Calculated properties

Compound & Symmetry & Theory & Result & experiment \\
\hline
CrVO4-type titanium orthosilicate & - & DFT-r2SCAN & net spin moment 0.00 Bohr magnetons per atom & - \\
calcite-type scandium orthoborate & R$\bar{3}$c & r²SCAN+rVV10 & compression modulus 180 GPa & bulk modulus = 166 GPa (synchrotron powder XRD in a diamond anvil cell at room temperature) \\